Calculations on La3TiO6 [Cmc21] with r²SCAN+U (remark: the magnetic order is undecided) yield a largest atomic moment of 0.62 μB, a magnetisation of 0.07 T and a lead of parallel spins over the best other order of 0.0 meV per magnetic atom.
With r²SCAN+rVV10, we obtain for monoclinic CCPS (CuCrP2S6) [P21/c, #14] (remark: the magnetic order is undecided) a largest atomic moment of 2.76 μB, a magnetisation of 0.00 T and a lead of parallel spins over the best other order of 0.0 meV per magnetic atom.
Calculations on monoclinic AgScV2Te4 [P21/m, #11] with r2SCAN meta-GGA yield a largest atomic moment of 2.56 μB, a magnetisation of 0.00 T and a lead of parallel spins over the best other order of -83 meV per magnetic atom.
Calculations on CrFe3Si2 [P-3m1] with r2SCAN meta-GGA yield a largest atomic moment of 2.00 μB, a magnetisation of 0.00 T and a lead of parallel spins over the best other order of -46 meV per magnetic atom.
Calculations on tetragonal LaMn2Ge2 [I4/mmm, #139] with r2SCAN meta-GGA yield a largest atomic moment of 3.72 μB, a magnetisation of 0.00 T, a size of the spin polarisation at Fermi level of 0.00 % and a lead of parallel spins over the best other order of -111 meV per magnetic atom. Measurements on it find an ordered moment of 3.13 μB (for Mn, roughly, the total of in-plane spiral and ferromagnetic components, at 28 K, by neutron diffraction, on a powder) and a saturation moment per atom of 0.62 μB (single crystal, 0 K, magnetization).
With r2SCAN meta-GGA, we obtain for tetragonal BaLa2Mn3Sn3 [P4/nmm, #129] (remark: the magnetic order is undecided) a largest atomic moment of 4.20 μB, a magnetisation of 0.00 T, a size of the spin polarisation at Fermi level of 0.00 % and a lead of parallel spins over the best other order of -104 meV per magnetic atom.
Calculations on rhombohedral Ti2Ta3 [R-3m, #166] with r²SCAN+rVV10 yield a largest atomic moment of 0.61 μB, a magnetisation of 0.00 T, a size of the spin polarisation at Fermi level of 0.00 % and a lead of parallel spins over the best other order of -4 meV per magnetic atom.
With r2SCAN meta-GGA, we obtain for triclinic V15F32 [P-1, #2] (remark: the magnetic order is undecided) a largest atomic moment of 2.28 μB, a magnetisation of 0.94 T and a lead of parallel spins over the best other order of 1 meV per magnetic atom.
Calculations on Nb6V3O11 [P1] with r²SCAN+U yield a largest atomic moment of 2.11 μB, a magnetisation of 0.00 T and a lead of parallel spins over the best other order of -141 meV per magnetic atom.
With r2SCAN meta-GGA, we obtain for Al2CrO6 [P42/mnm] a largest atomic moment of 0.85 μB, a magnetisation of 0.00 T, a size of the spin polarisation at Fermi level of 98 % and a lead of parallel spins over the best other order of 24 meV per magnetic atom.
With r²SCAN+U, we obtain for monoclinic Cu3TiO4 [C2/m, #12] a largest atomic moment of 0.68 μB, a magnetisation of 0.00 T and a lead of parallel spins over the best other order of -2 meV per magnetic atom.
Calculations on orthorhombic lanthanum ferrite [Pnma, #62] with r²SCAN+U yield a largest atomic moment of 3.93 μB, a magnetisation of 0.00 T and a lead of parallel spins over the best other order of -239 meV per magnetic atom. Experiment gives it an ordered moment of 3.9 μB (orthorhombic perovskite, for Fe) and a saturation magnetisation of 0.008294 T (weak ferromagnetism of canted antiferromagnet).